First-principles data

Crystal; Space group; Case; Method; Remark; net spin moment [μB/atom]; expt.
GaNiCo2; P4/mmm; spin spiral with a rotation angle of 90°; DFT (LDA); -; 0.0; -
Ni2Cu4Al; R3m; -; DFT-PBEsol; -; 0.0; -
CaNiO2; Pmmn; at 2 GPa; AM05; -; 0.5; -
Ni3PdFeCu3; P4mm; -; DFT-PBEsol; -; 0.5; -
L10 PtFe; -; under 8 GPa pressure; DFT-PBEsol; -; 1.6; PtFe (P4/mmm) at ambient pressure: net moment 1.7 μB/atom
Mn2S3; R-3c; -0.5% biaxial strain in the (0001) plane; DFT-r2SCAN; -; 0.0; -
TiMnAgTe4; Imma; -; DFT-HSE06; -; 0.0; -
NiPtCo2; P4/mmm; -; PBEsol+SOC; -; 1.1; -
FePt6Cu; P4/mmm; -; DFT-PBEsol; -; 0.5; FePt6Cu (alloy, Pm-3m): saturation moment per atom 0.5125 μB (5 K, SQUID magnetization at 5 T)
In5Co4Fe; P4/mmm; -; OFR2; -; 0.5; -
ZnFe2RuC; P4/mmm; uniaxial strain ε = +2.4% along [001]; PBEsol+SOC; -; 0.8; -
OsU2C2; I4/mmm; -; DFT-r2SCAN; -; 0.4; -
MoTaHfS6; R3; -; DFT-r2SCAN; -; 0.3; -
Al6NiIrCo4; P4mm; -; DFT-r2SCAN; doubtful; 0.1; -
CoMoNb2; P4/mmm; -; DFT (LDA); -; 0.0; -
FeNaH3; P6_3/mmc; up-up-down-down spin configuration; r2SCAN+SOC; -; 0.0; -
Ni3Mn2; R-3m; -2.4% (10-10) biaxial strain; DFT-r2SCAN; doubtful; 1.0; -
V5Te4; I4/m; +0.75% [001]/[110] shear strain; DFT-r2SCAN; doubtful: the cells may be in different spin or electronic states, so their differences needn't come from the stated change; 0.2; -
Cr2Ti3C2N3; I4mm; same cell size and shape as Zr3Cr2C2N3; MS1; -; 0.6; -
Bi3Co2MnS6; C2/m; -; DFT-HSE06; -; 0.3; -
MnAsS4; C2/m; ferromagnetic alignment; r2SCAN+rVV10; -; 0.4; -
PtCo; R-3m; under 10 GPa pressure; r2SCAN-L; -; 1.1; PtCo (P4/mmm) at ambient pressure: saturation moment per atom 1.2 μB (magnetization)
Co2USi2; Fmmm; -; DFT-HSE06; doubtful: the run may have ended in a false, metastable or unconverged electronic or spin state; 0.0; -
In2Co2Pd3; C2/m; +1.5% (100) biaxial strain; DFT-r2SCAN; -; 0.6; -
HfGd2N2S2; I4/mmm; -; DFT-r2SCAN; -; 2.0; -
Ca2CoPdZn; Imm2; -; DFT-PBEsol; -; 0.1; -
Fe2AgSbTe4; C2; -; DFT-PBEsol; -; 0.7; -
Pt4Ni3Co; I4/mmm; -; DFT-r2SCAN; -; 0.8; -
VZrHfTe6; Cm; AFM, alternating (110) planes; HSEsol; -; 0.0; -
ZnMnB; Cmmm; -; DFT-r2SCAN; -; 0.4; -
Ga4Co6OsMn; I4/mmm; -; DFT-r2SCAN; doubtful; 0.0; -
Ba2CoPtN; P4/mmm; at 4 GPa; r2SCAN+rVV10; -; 0.0; -